DFT results

crystal, space group, case, theory, remark, computed band gap [eV], measured
(110) B2 CsCl surface, -, slab thickness = 11.5 Å, HSE06@PBE, -, 5.66, "bulk CsCl (CsCl type, Pm-3m): band gap = 8.3 eV (mostly low-temperature values)"
Mg₆SiGe₂, Immm, -, DFT (PBE), doubtful: the gap is so narrow that the bands may be crossed or inverted, 0.14, -
NaLi5P2, P3m1, "(11-20) surface, 8.6 Å film", DFT (LDA), -, 0.99, -
(11-20) LiCuCl₂ surface, P3m1, slab thickness = 3.9 Å, PBE+D3, -, 2.50, -
hexagonal CdTe, -, -, revPBE+D3(BJ), -, 0.67, "CdTe (P63mc): band gap = 1.47 eV (film, UV-Vis absorption)"
NbVO5, Cm, "(010) surface, 7.4 Å film", hybrid DFT (HSE06), -, 3.35, -
(111) L12 LaPd₃ surface, -, slab thickness = 12.2 Å, DFT (r2SCAN), -, 0.00, "bulk LaPd3 (Pm-3m): band gap = 0 eV (a metal, no gap)"
BiSbSTe2, -, sheet, HSE06@PBE, -, 1.30, -